* rubidium oxide Rb2O (R-3m, no. 166), (10-11) slab, 7.3 Å film: HSE06@PBE ionization energy 2.99 eV
* GaAlO3 (R3c), Ge substituting for Al, 1 in 8: DFT-LDA computed widest gap near the Fermi level 3.191 eV, computed gap between filled and empty levels 0.000 eV; vs experiment: GaAlO3 (alloy, R-3c): band gap = 6.45 eV (film, XPS energy-loss onset)
* potassium nickel oxide K2NiO2 (I4/mmm, no. 139), P_{O}, under -1% of biaxial strain in the (001) plane, 1 in 10: PW91 computed gap between filled and empty levels 0.000 eV
* ordered Hg0.5Cd0.5Se0.5Te0.125S0.375 (Imm2, no. 44): MACE-MPA-0+D3(BJ) (machine-learned potential) highest zone-centre vibration of the computed cell 251.3 cm⁻¹, energy of mixing from HgCdSeTe and HgCdSeS in the Pmm2 structure 11.29 meV/atom